{"compound": "BiPt₂SbAs₂", "space_group": "P2₁, no. 4", "method": "PET-OMat-S (machine-learned potential)", "cell volume per atom [Å^3/atom]": 21.6}
{"compound": "CdCu₂SiSe₃Te", "space_group": "Cm, no. 8", "system": "under 0.5 GPa", "method": "SevenNet-l3i5 (machine-learned potential)", "cell volume per atom [Å^3/atom]": 24.2}
{"compound": "ZnSr₃Sb₂O₉", "space_group": "P3̄m1, no. 164", "method": "HSE06 hybrid DFT", "cell volume per atom [Å^3/atom]": 12.9}
{"compound": "Co₇LuCa₂P₃", "space_group": "I4̄m2, no. 119", "method": "HSE06 hybrid DFT", "remark": "doubtful: the cell isn't fully relaxed", "cell volume per atom [Å^3/atom]": 16.3}
{"compound": "ZrNiAs", "space_group": "Cmcm", "system": "-1.6% biaxial strain in the (001) plane", "method": "rev-vdW-DF2", "cell volume per atom [Å^3/atom]": 16.7}
{"compound": "hcp Ru", "measured": "volume 13.55 Å³/atom (diffraction)", "method": "DFT (PBEsol)", "cell volume per atom [Å^3/atom]": 13.3}
{"compound": "CdPt₂Cr", "space_group": "P4/mmm, no. 123", "method": "r2SCAN meta-GGA", "cell volume per atom [Å^3/atom]": 15.7}
{"compound": "TiP₂O₆F₂", "space_group": "P3̄, no. 147", "method": "r²SCAN+D3(BJ)", "cell volume per atom [Å^3/atom]": 12.7}